DFT results

Formula  Space group  Case  Theory  Remark  Result  measured
BaSrBiCl  P4/mmm  -  PET-OMat-S (machine-learned potential)  -  enthalpy of formation -1.5 eV per atom  -
Nb2O5 (niobium(V) oxide)  Pmmn  -  LDA  -  computed minimum vertical band gap 2.641 eV  Nb2O5 (orthorhombic T-phase, Pbam): band gap = 3.42 eV (powder, UV-vis spectroscopy)
rocksalt lead telluride (001) surface  Fm-3m  d_slab = 16.1 Å  PBE  doubtful: it includes the strain energy of another functional's geometry  E_surf 0.2 J m⁻²  -
In2Al3As5  Cm  -  PBEsol  -  computed largest energy gap near the Fermi level 0.860 eV; computed HOMO-LUMO gap 0.860 eV  -
Co2NiSi6  Immm  (100) surface, 5.7 Å film  LDA  doubtful: it includes the strain energy of another functional's geometry  E_surf 2.0 J m⁻²  -
C  -  B substituting for C in a sheet, 3.12% B  r2SCAN  doubtful  work function 5.1 eV  -
In4GaP5 (11-20) surface  R3m  d_slab = 4.2 Å  PBE+D3(BJ)  -  ionization potential 5.6 eV  -
ScInN2  P4/mmm  -  LDA  -  computed energy band gap 0.7 eV  -
rutile VO2  P42/mnm  (100) surface, 11.3 Å film  PBEsol  -  E_surf 0.7 J m⁻²  -
TaWMo (11-20) surface  P3m1  d_slab = 6.8 Å  PBE  -  work function 4.7 eV  -
K2Na2Pb2PN3  Fmm2  -  PBEsol  doubtful: it includes the strain energy of another functional's geometry  mixing energy relative to KNaPbN2 and KNaPbP2 in the P-4m2 structure 25.05 meV atom⁻¹  -
orthorhombic palladium disulfide  -  2D sheet, 1L  r2SCAN+rVV10  -  electron affinity χ 4.3 eV  -
rocksalt rubidium fluoride  -  -  HSE06  -  computed energy band gap 7.4 eV  band gap = 10.3 eV
HfO2 (hafnia)  P4_2/nmc  -  PBEsol  -  computed energy band gap 4.6 eV  HfO2 (phase not stated): band gap = 6.0 eV (gate dielectric)
Si2CGe (11-20) surface  R3m  d_slab = 6.8 Å  PBE  -  average nearest-neighbour interatomic distance 2.008 Å; z_max − z_min of the slab's atomic positions 6.797 Å; smallest interatomic separation 1.839 Å  -
Os  P63/mmc  (10-10) surface, 14.2 Å film  r2SCAN  -  density of electronic states g(E) within roughly 0.2 eV on either side of the Fermi level 0.921 states/eV per atom  -
MgZnCl4  -  Cu_Zn center in a sheet, with 16.7% copper  HSE06+D3(BJ)  -  computed largest energy gap near the Fermi level 3.224 eV; computed HOMO-LUMO gap 2.611 eV; total spin magnetic moment of the cell 1 Bohr magnetons; max. atomic spin moment ms 0.682 Bohr magnetons  -
AuBiAsBr  R3m  -  PBE+D3(BJ)  -  average volume per atom 27 Å3/atom  -
TeSe3  Im-3m  -  PBEsol  -  mass per unit volume 6.318 g/cm3; average nearest-neighbour interatomic distance 2.882 Å; average bond length from Te to its 6 closest atoms 2.882 Å; average bond length from Se to its 6 closest atoms 2.882 Å  -
ScAlN2  R3m  (11-20) surface, 11.5 Å film  BLYP  doubtful: it includes the strain energy of another functional's geometry  E_surf 1.2 J m⁻²  -
Al2NP  P3m1  -  r2SCAN+D4  doubtful: it includes the strain energy of another functional's geometry  enthalpy of formation -0.8 eV per atom  -
AgCu2Al3 (110) surface  P2/m  d_slab = 4.8 Å  PBEsol  doubtful  work function 4.5 eV  -
CrNb2CN2 (001) surface  Immm  d_slab = 18.4 Å  PBE  -  work function 3.1 eV  -
Co2PdPt3Ni2  Amm2  -  PBEsol  -  mass per unit volume 15.00 g/cm3; average nearest-neighbour interatomic distance 2.595 Å; a-axis lattice constant 2.665 Å; lattice constant b 14.43 Å; unit-cell edge length c 5.335 Å; average bond length from Pt to its 12 closest atoms 2.626 Å  -
AlTaO4 (aluminum tantalate)  P2/c  (001) facet, d_slab = 9.8 Å  SCAN  doubtful: it includes the strain energy of another functional's geometry  E_surf 1.7 J m⁻²  -
RuNiGeSi  P21  (001) surface, 9.4 Å film  SevenNet-0 (machine-learned potential)  -  E_surf 1.1 J m⁻²  -
BiSbSe3 (100) surface  Pnma  d_slab = 17.4 Å  HSE06  -  ionization potential 5.7 eV  -
ZnSiO3  R32  Al substituting for Si, 1 in 8  PBEsol  -  a-axis lattice constant 4.919 Å; unit-cell edge length c 12.84 Å; average distance from the dopant site to its 6 nearest neighbors 1.919 Å; change in average atomic volume 0.663 %  -
In2AlGaO6  R3  -  r2SCAN+D3(BJ)  -  mixing energy relative to InGaO3 and InAlO3 in the R32 structure -1.221 meV atom⁻¹  -
ScInAlN3  P3m1  -  PBE  -  computed largest energy gap near the Fermi level 1.701 eV; computed HOMO-LUMO gap 1.701 eV  -
YCBr  C2/m  2D sheet, 1L  vdW-DF-cx  -  enthalpy of formation -1.3 eV per atom  -
Sc2AlGaO6  R3  -  SevenNet-0+D3(BJ) (machine-learned potential)  -  compression modulus 186 GPa  -